First-principles data

Crystal, Symmetry, System, Method, Remark, Highest optical phonon frequency at Γ [cm⁻¹], experiment
MgAuSn, P63mc, -, GGA-PBEsol, without LO-TO splitting, 217, -
HgMg2S3, P3m1, -, GGA-PBEsol, without LO-TO splitting, 364, -
calcite-type aluminum orthoborate, R-3c, -, GGA-PBEsol, without LO-TO splitting, 1246, -
zincblende gallium arsenide, -, -, GGA-PBEsol, without LO-TO splitting, 264, "highest zone-centre phonon = 269.1 cm⁻¹ (polycrystal, 295 K, micro-Raman)"
half-Heusler LiAlSi, -, -, PET-OMAD-S (machine-learned potential), without LO-TO splitting, 372, -
cubic aluminum arsenide, -, -, GGA-PBEsol, without LO-TO splitting, 354, "highest zone-centre phonon = 363 cm⁻¹ (zinc blende, Raman)"
zincblende zinc sulfide, -, at 6 GPa, GGA-PBEsol, without LO-TO splitting, 311, "ZnS (F-43m) at ambient pressure: highest zone-centre phonon = 278 cm⁻¹ (at 16 K, by Raman scattering)"
NaHgF2, R-3m, -, GGA-PBEsol, without LO-TO splitting, 400, -
D022 titanium trialuminide, -, uniaxial [001] strain of +0.8%, GGA-PBEsol, without LO-TO splitting, 351, -
fluorite-type ScH2, Fm-3m, -, PET-OMAD-S (machine-learned potential), without LO-TO splitting, 1194, -
HfMoN2, P-6m2, -, r²SCAN, without LO-TO splitting, 488, -
PtSnO2, R-3m, -, PET-OMat-S (machine-learned potential), without LO-TO splitting, 477, -
Ta2MoN3, P-6, -, GGA-PBEsol, without LO-TO splitting, 673, -
ordered Sc0.5Ga0.5N, P3m1, -, GGA-PBEsol, without LO-TO splitting, 675, -
AuLi, P63/mmc, -, GGA-PBEsol, without LO-TO splitting, 346, -
Ruddlesden-Popper Ba2ZrO4, I4/mmm, -, GGA-PBEsol, without LO-TO splitting, 532, -
IrCu, Pmmn, -, PET-OMAD-S (machine-learned potential), without LO-TO splitting, 226, -
LaI3, P63/m, -, GGA-PBEsol, without LO-TO splitting, 122, -
Ti2VCN2, I4mm, -, GGA-PBEsol, without LO-TO splitting, 668, -
rocksalt zirconium carbide, Fm-3m, ε_biax = -1.5% in the (001) plane, GGA-PBEsol, without LO-TO splitting, 485, "unstrained ZrC (Fm-3m): zone-centre TO phonon = 13 THz (zone-centre optical mode, TO and LO not distinguished)"
w-BN, P63mc, -, GGA-PBE, without LO-TO splitting, 1110, "BN (hexagonal, P63/mmc): highest zone-centre phonon = 1370 cm⁻¹ (Lorentz oscillator parameters from literature infrared data)"
W2PdB2, Immm, -, PET-OMat-S (machine-learned potential), without LO-TO splitting, 797, -
PbGe, F-43m, using the SnGe cell parameters, GGA-PBE, without LO-TO splitting, 198, -
rocksalt tantalum carbide, Fm-3m, at 7.5 GPa, LDA, without LO-TO splitting, 591, -
TlSbO3, R-3, -, GGA-PBEsol, without LO-TO splitting, 635, -
rock-salt RbH, Fm-3m, -, GGA-PBEsol, without LO-TO splitting, 434, -
NbMoAlC, P-6m2, -, GGA-PBEsol, without LO-TO splitting, 656, -
rocksalt strontium sulfide, -, at 1 GPa, GGA-PBEsol, without LO-TO splitting, 193, "SrS (NaCl type, Fm-3m) at ambient pressure: zone-centre TO phonon = 194 cm⁻¹"
CaMg2Bi2, P-3m1, -, PET-OMAD-S (machine-learned potential), without LO-TO splitting, 231, -
LaCo2B2, I4/mmm, uniaxial [001] strain of +2%, CHGNet 0.3.0 (machine-learned potential), without LO-TO splitting, 582, -
NiCuAl3, P3m1, -, SevenNet-0 (machine-learned potential), without LO-TO splitting, 325, -
CsCl-type LiAg, Pm-3m, -, r²SCAN, without LO-TO splitting, 324, -